Calculated properties

Formula, Symmetry, Case, Theory, Result, measured
trigonal Li4Cu3Ge2C6, "P-3m1, No. 164", -, r²SCAN, D_calc 3.69 g/cm³; E_hull (compound itself excluded from the hull) 64 meV per atom; cohesive energy per atom 4.87 eV per atom; D(EF) 0.12 per eV per atom, -
tetragonal CoNi4, "I4/m, No. 87", transition: Curie, r²SCAN, energy cost of spin disorder 411 meV per spin; local magnetic moment ratio m_disordered/m_ordered 103 %; pressure change ΔP induced by magnetic disorder 0.6 GPa, -
rhombohedral CdInSbTe, "R3m, No. 160", "start: r²SCAN, carriers: holes", "G0W0 from r²SCAN, with spin-orbit coupling where it matters, at 300 K", hole DOS effective mass (G0W0) 0.27 m_0, -
cubic Sc4O3, "Pm-3m, No. 221", -, r²SCAN, total magnetic moment per atom 0.00 μ_B/atom, -
Tl3PbZrTe4I, C2/c, -, r²SCAN+rVV10, total magnetic moment per atom 0.00 μ_B/atom, -
rhombohedral MgWSiN4, "R3, No. 146", spin-unpolarized, r²SCAN, bulk modulus K 149 GPa, -
monoclinic Se2S, "P21/c, No. 14", -, r²SCAN, mean atomic volume 29.5 Å³/atom, -
LuAgMg4S6, Fddd, -, HSE06, calculated energy band gap 3.26 eV, -
monoclinic Cs4Te3S3(001) slab, "P21, No. 4", -, r²SCAN+rVV10, surface energy per unit area 0.27 J/m^2, -
trigonal CaZn2P2, "P-3m1, No. 164", "temperature: 300, grain: 50", "Boltzmann equation in PET-MAD, on a structure that the potential relaxed and DFT didn't", "MLIP-BTE fraction of phonon thermal conductivity arising from intermode tunneling at room temperature 1.86 %; fraction of the scattering of heat-carrying phonons arising from four-phonon (4ph) processes at room temperature in a Boltzmann transport calculation with a machine learning interatomic potential (MLIP) 7.4 %; phonon MFP at 50% of cumulative κL at room temperature from the Boltzmann transport equation with an MLIP 40.6 nm; aa component of the lattice thermal conductivity tensor at room temperature (phonon Boltzmann equation, ML interatomic potential) 7.26 W m-1 K-1; MLIP-based phonon thermal conductivity in the b direction at room temperature from Boltzmann transport theory 7.26 W m-1 K-1; κph ∥ c (300 K, BTE, ML potential) 5.31 W m-1 K-1", "thermal conductivity 3.3 W/(m K) (295 K, experimental lattice thermal conductivity)"
tetragonal CuPN2, "I-42d, No. 122", -, DD-r²SCANH with spin-orbit coupling, calculated energy band gap 3.53 eV, -
rhombohedral Sc2Mg12N3, "R-3m, No. 166", -, "phonons alone in PBEsol, at 300 K", electron MFP at room temperature 16.6 nm, -
tetragonal NaBa4Be2Zr2B6O18Cl3, "P42nm, No. 102", -, PBEsol, D_calc 3.91 g/cm³, -
orthorhombic Fe2GeS4, "Pnma, No. 62", -, r²SCAN, mean atomic volume 18.7 Å³/atom, -
orthorhombic AsP, "Cmc21, No. 36", -, DD-RSH-CAM with spin-orbit coupling, calculated energy band gap 0.37 eV, "AsP (alloy, Cmce): band gap 0.23 eV (FTIR absorption)"
ErHg2In, Fm-3m, -, r²SCAN, ρ(300 K) for 8 nm × 8 nm wire from r2SCAN 49.1 μΩ·cm, -
Cu3OF4, C2/c, -, HSE06, ΔHf -1.57 eV per atom, -
hexagonal Mn2W3O8, "P63mc, No. 186", -, r²SCAN+U, total magnetic moment per atom 0.00 μ_B/atom, -
trigonal Ta(BO3)(TeO3), "P31c, No. 159", -, r²SCAN+rVV10, total magnetic moment per atom 0.00 μ_B/atom, -
monoclinic NaGe2Br5, "C2, No. 5", -, r²SCAN+rVV10, mean atomic volume 29.9 Å³/atom, -
rhombohedral Cu6WO12, "R-3, No. 148", -, r²SCAN, ΔHf -0.78 eV per atom, -
tetragonal Hf2OsRh, "P4/mmm, No. 123", -, r²SCAN, mean atomic volume 17.1 Å³/atom, -
monoclinic MgAl4Te7(001) slab, "P21, No. 4", -, r²SCAN, surface energy per unit area 0.20 J/m^2, -
monoclinic Sr2Pd9Sb3(10-1) slab, "C2/c, No. 15", -, r²SCAN, surface energy per unit area 0.91 J/m^2, -